Computed values

carbon diselenide [Pa-3], at p = 2 GPa
functional: r²SCAN+rVV10
remark: doubtful: it includes the strain energy of another functional's geometry
enthalpy relative to the P42/mnm structure: -18.50 meV/atom

Fe4ReV [F-43m], biaxially strained by -1% in the (001) plane
functional: PBEsol
density of states within about 0.2 eV of the Fermi level: 1.316 states/eV per atom
spin polarisation near the Fermi level: 23.92 %
largest spin moment on one atom: 0.965 μB
magnetocrystalline anisotropy (positive for an easy axis): 0.010 meV/atom
magnetocrystalline anisotropy per volume (positive for an easy axis): 0.139 MJ/m³
orbital moment of the most magnetic element: 0.030 μB

orthorhombic molybdic anhydride
functional: rev-vdW-DF2
volume: 12.8 Å³ per atom
experiment: volume = 12.69 Å³/atom (diffraction)

Zn2Mg2HgSTe4 [P1]
functional: SevenNet-0 (machine-learned potential)
formation energy: -0.64 eV per atom

SnCo4Ti8Sb3 [Cm]
functional: PET-OMat-S (machine-learned potential)
bulk modulus: 114 GPa

Al2GaN3 [Amm2]
functional: PET-OMAD-S (machine-learned potential)
volume: 10.2 Å³ per atom

C18H10F2N2O4 [P-1], at p = 3 GPa
functional: rVV10
density of states within about 0.4 eV of the Fermi level: 0.080 states/eV per atom

CuPTe3 [Cmc21]
functional: PBEsol
calculated band gap: 0.00 eV

MnNi6Ga [P-6m2]
functional: WC
density of states within about 0.2 eV of the Fermi level: 1.121 states/eV per atom
spin polarisation near the Fermi level: -30.37 %
largest spin moment on one atom: 3.121 μB

NiPdMo2Si2 [F-43m]
functional: r2SCAN
volume: 15.6 Å³ per atom

C14H24N2NiO15P4 [C2/c], at p = 4 GPa
functional: LDA+U
magnetic moment: 0.03 μB per atom

InPd4Ni [Cmmm]
functional: HISS
remark: doubtful: it relaxed to a cell whose proportions differ from the given one's by over 8%
calculated band gap: 0.00 eV

In3Rh4Sc [R-3m]
functional: MACE-MPA-0 (machine-learned potential)
formation energy: -0.65 eV per atom

Ni2SrGe2 [I4/mmm]
functional: PBEsol
density: 6.722 g/cm³
mean distance to the nearest neighbour: 2.528 Å
lattice constant a: 4.118 Å
lattice constant c: 10.20 Å
mean distance from the Sr site to its 16 nearest neighbours: 3.259 Å
experiment: a = 4.178, c = 10.252 Å (ThCr2Si2 type, polycrystal, powder X-ray diffraction)

Pd7Au3 [C2/m]
functional: PET-OMAD-S (machine-learned potential)
remark: without LO-TO splitting
highest zone-center phonon: 206 cm⁻¹

Zn2Hg3Te5 [I-4m2]
functional: B3LYP
calculated smallest direct gap: 0.950 eV

Lu2AlNbO7 [Cm]
functional: HSEsol
calculated smallest direct gap: 5.764 eV

Rh5Pd [P-3m1]
functional: HISS
calculated band gap: 0.00 eV

AlGaO3 [C2/c], -0.8% biaxial strain in the (001) plane
functional: DD-r²SCANH
calculated band gap: 6.42 eV
experiment: AlGaO3 (alloy, R-3c): band gap = 6.45 eV (film, XPS energy-loss onset)

dimercury diiodide [I4/mmm]
functional: r²SCAN+D3(BJ)
volume: 35.8 Å³ per atom
experiment: volume = 35.39 Å³/atom (diffraction)

NiSc2Li [P4/mmm]
functional: r2SCAN
density: 3.415 g/cm³
mean distance to the nearest neighbour: 2.823 Å
lattice constant a: 3.194 Å
lattice constant c: 7.412 Å
mean distance from the Li site to its 12 nearest neighbours: 3.169 Å

IrRuCo8 [P3m1]
functional: SevenNet-0 (machine-learned potential)
formation energy: 0.07 eV per atom

SnHf2S4Se2 [P3m1]
functional: rev-vdW-DF2
volume: 23.4 Å³ per atom

MgMn4S3Se2 [R3m]
functional: LDA
remark: not the ground state
magnetic moment: 1.98 μB per atom